Simulation summary

According to DFT (PBEsol), TiPtMgO4 (Imma) ([001] axis strained uniaxially by +2%) has a volume per atom of 11.9 A^3/atom.

At the DFT (r2SCAN) level, cubic perovskite TiPbO3 shows a volume per atom of 12.2 A^3/atom. In the lab, TiPbO3 (P4mm) shows a volume of 12.67 Å³/atom (158 K, diffraction).

According to DFT (r2SCAN), CuS (F-43m) has a volume per atom of 17.2 A^3/atom. Experimentally, CuS (P63/mmc) has a volume of 16.97 Å³/atom (diffraction).

At the DFT (PBEsol) level, MoWGe2Si2 (Cm) (biaxially strained by -1% in the (001) plane) shows a volume per atom of 13.9 A^3/atom.

At the PET-OMat-S (machine-learned potential) level, NiIrGe2 (Pmn21) shows a volume per atom of 15.0 A^3/atom.

At the SevenNet-0+D3(BJ) (machine-learned potential) level, AsF5 (I4/m) shows a volume per atom of 13.9 A^3/atom. Experiment gives AsF5 (P63/mmc) a volume of 15.42 Å³/atom (diffraction).

At the DFT (PBE) level, GaNi2BaSi (I4mm) shows a volume per atom of 20.3 A^3/atom.

According to DFT (r2SCAN), NbTaScLaO8 (P2) has a volume per atom of 12.8 A^3/atom.

At the DFT (r2SCAN) level, SnPbSTe (P4/mmm) shows a volume per atom of 30.2 A^3/atom.

According to PET-OMat-S (machine-learned potential), MoCrN2 (Pmm2) (biaxially strained by +1% in the (001) plane) has a volume per atom of 9.3 A^3/atom.

At the PBE+D3(BJ) level, ReTaS2Se2 (R3m) shows a volume per atom of 18.7 A^3/atom.

At the DFT (PBE) level, GaInP2 (Cm) shows a volume per atom of 24.0 A^3/atom.

At the SevenNet-0 (machine-learned potential) level, RuTiPb2O6 (I4/m) shows a volume per atom of 12.5 A^3/atom.

According to MEAM (force field), CoFe6 (C2/m) ([001] axis strained uniaxially by -1%) has a volume per atom of 11.6 A^3/atom.

According to SevenNet-l3i5 (machine-learned potential), Sr2SbCl (P4/mmm) has a volume per atom of 34.7 A^3/atom.

According to DFT (r2SCAN), V2CoSe4 (C2/m) ([100] axis strained uniaxially by +2%) has a volume per atom of 17.0 A^3/atom.

At the DFT (PBEsol) level, TiCo (Pm-3m) (remark: not the ground state) shows a volume per atom of 12.7 A^3/atom.

According to DFT (PBE), Co (Fm-3m) has a volume per atom of 10.9 A^3/atom. In experiments on it, the volume is 11.13 Å³/atom (291 K, diffraction).

At the DFT (PBEsol) level, NbBiO4 (Cmmm) shows a volume per atom of 14.0 A^3/atom. When NbBiO4 (P-1) is measured, the volume is 13.55 Å³/atom (diffraction).

At the DFT (PBE) level, Ni3Fe9Lu2Sb7 (P-6) shows a volume per atom of 16.9 A^3/atom.

According to DFT (PBEsol), ZnCdS2 (P3m1) has a volume per atom of 21.8 A^3/atom.

At the DFT (PBE) level, Zn2SnCuO4 (C2/m) shows a volume per atom of 13.3 A^3/atom.

According to DFT (LDA), Ni (Fm-3m) has a volume per atom of 10.0 A^3/atom. In experiments on Ni (Fm-3m), the volume is 10.94 Å³/atom (293 K, diffraction).

At the DFT (PBEsol) level, Al2Ga3P3As2 (Imm2) shows a volume per atom of 21.2 A^3/atom.

According to r2SCAN+rVV10, cubic RuSe2 has a volume per atom of 17.6 A^3/atom. In the lab, RuSe2 (Pa-3) shows a volume of 17.42 Å³/atom (diffraction).

At the SevenNet-l3i5 (machine-learned potential) level, NiPdPtFe (Pmmm) (biaxially strained by -4.5% in the (010) plane) shows a volume per atom of 13.3 A^3/atom.

At the PBE+D3(BJ) level, ScBi2SbS6 (R3m) shows a volume per atom of 23.8 A^3/atom.

According to PBE+D3, Zn2Cd2S3Se (Pm) has a volume per atom of 23.2 A^3/atom.

According to MACE-MPA-0+D3(BJ) (machine-learned potential), GaSc5N6 (P4/mmm) has a volume per atom of 11.0 A^3/atom.

According to DFT (LDA), Bi2Sn2Ni3 (Cm) has a volume per atom of 18.4 A^3/atom.

According to PET-OMat-S (machine-learned potential), NiPtCo2Si4 (Pm) (biaxially strained by -1.5% in the (001) plane) has a volume per atom of 12.6 A^3/atom.

According to GFN1-xTB (tight binding), NbMo3S7Se (P3m1) (at 2 GPa) has a volume per atom of 17.0 A^3/atom.